Simulation summary

[DFT (r2SCAN)] Hf10AuSn7 (space group P-31m): intensity reflection coefficient at 450 nm = 46 %, intensity reflection coefficient at 550 nm = 46 %, intensity reflection coefficient at 633 nm = 49 %, intensity reflection coefficient at 650 nm = 50 %
[DFT (r2SCAN)] orthorhombic AgLi3S2 (space group Ibam): electron effective mass for density of states calculations = 0.68 m₀, conduction band effective density of states Nc at 300 K = 1.4e+19 cm⁻³, gap to the next-higher conduction band = 0.35 eV, hole eff. mass = 0.63 m₀, hole DOS mass mdh = 0.66 m₀, effective density of states in the valence band at 300 K = 1.4e+19 cm⁻³
[r2SCAN+rVV10] InSn3I8 (space group R-3m): mean atoms-in-molecules (AIM) charge on In = 0.89 e, mean atoms-in-molecules (AIM) charge on Sn = 0.96 e, mean atoms-in-molecules (AIM) charge on I = -0.47 e
[DFT (r2SCAN)] orthorhombic Ga3NiCa (space group Cmcm): Vzz(Ca) = -0.88 ×10²¹ V/m², electric field gradient asymmetry η at the calcium nucleus = 0.11, Ca quadrupolar coupling magnitude = 0.864 MHz, highest-frequency Ca NQR line = 0.185 MHz, Vzz(Ni) = -1.67 ×10²¹ V/m², electric field gradient asymmetry η at the nickel nucleus = 0.62
[DFT (r2SCAN)] AST zeolite SiO2 (space group Fm-3m): CBM effective mass = 0.71 m₀; vs lab value: SiO2 (amorphous): electron mass 0.5 m_e (film, tunnelling effective mass, thermally grown thin oxide, Fowler-Nordheim tunnelling)
[r2SCAN+U] triclinic CrPdF6 (space group P-1): stiffness matrix element C11 = 91.6 GPa, stiffness matrix element C12 = 9.3 GPa, stiffness matrix element C13 = 44.4 GPa, stiffness matrix element C22 = 79.9 GPa, stiffness matrix element C23 = 44.2 GPa, stiffness matrix element C33 = 111 GPa
[DFT (r2SCAN)] monoclinic CoFe (space group P21/m): average volume per atom = 11.4 Å³/atom; vs lab value: CoFe (Pm-3m): volume 11.66 Å³/atom (diffraction)
[r2SCAN+rVV10] triclinic C14H8CuF4N4O4 (space group P-1): Pugh's ratio B/G = 2.05, longitudinal sound velocity vL = 3.77 km s⁻¹, transverse speed of sound = 2.05 km s⁻¹, mean acoustic wave velocity = 2.29 km s⁻¹, TD = 313 K, minimum phonon thermal conductivity = 0.93 W/m-K
[DFT (r2SCAN)] hexagonal Hf2CAs (space group P63/mmc): D(EF) with spin-orbit interaction = 0.46 per eV per atom
[r2SCAN+rVV10] rhombohedral Y8Si3AsTe3 (space group R-3m): Vzz(Te) = -3.18 ×10²¹ V/m², electric field gradient asymmetry η at the tellurium nucleus = 0.99
[DFT (r2SCAN)] orthorhombic NiVAs (space group Pnma): 3d orbital population per V atom (occupied states) = 4.0, normalized first moment of the occupied V 3d projected density of states about EF = -1.90 eV, 3d orbital population per Ni atom (occupied states) = 8.9, normalized first moment of the occupied Ni 3d projected density of states about EF = -2.45 eV, 4s orbital population per As atom (occupied states) = 1.6, normalized first moment of the occupied As 4s projected density of states about EF = -12.84 eV
[r2SCAN+rVV10] rhombohedral Ga2TlKBr8 (space group R-3): CBM effective mass = 0.70 m₀